Calculated properties

Crystal	Symmetry	System	experimental value	Functional	Remark	Volume per atom [Å³/atom]
ordered Mg0.5Hg0.5Te	P-4m2	-	-	vdW-DF3-opt1	-	34.3
Sr5Mg3Ge4	P-43m	-	-	r2SCAN meta-GGA	-	31.1
ZnIn2SiN4	I-42m	-	-	r²SCAN+D3(BJ)	-	12.6
BaCaCdSb2	Cmc21	-	-	SevenNet-0 (machine-learned potential)	-	34.0
Rh2PdZn3	P4/mmm	at 8 GPa	-	BEEF-vdW	-	13.6
BeMgGe2As4	I-42m	-	-	rVV10	-	23.4
InCu2Sb	Pmmm	-	-	SevenNet-l3i5 (machine-learned potential)	doubtful: it relaxed to a cell whose proportions differ from the given one's by over 8%	20.0
CaGeTe2	R-3m	at 1 GPa	-	DFT (PBEsol)	-	28.2
Mg6AlSn	P4/mmm	-	-	r2SCAN meta-GGA	-	21.3
Rb2Pd3Se4	Fmmm	-	-	rev-vdW-DF2	-	26.9
SrGaB2O6	R-3	-	-	HSE06 hybrid DFT	-	11.4
Ag2Zn2TeO6	C2/m	under 16 GPa pressure	-	DFT (PBEsol)	-	11.3
Ca3AlO	Pm-3m	-1% [110] uniaxial strain	-	HSE06 hybrid DFT	doubtful: the k-mesh, or the interpolation on it, may be too coarse	22.5
NbIrPb	F-43m	-	-	optB88-vdW	-	21.2
PbSiO4	I-4	-	-	r2SCAN meta-GGA	-	17.9
MgSO4	I-4	-	MgSO4 (Pnma): volume = 11.35 Å³/atom (diffraction)	DFT-LDA	-	16.5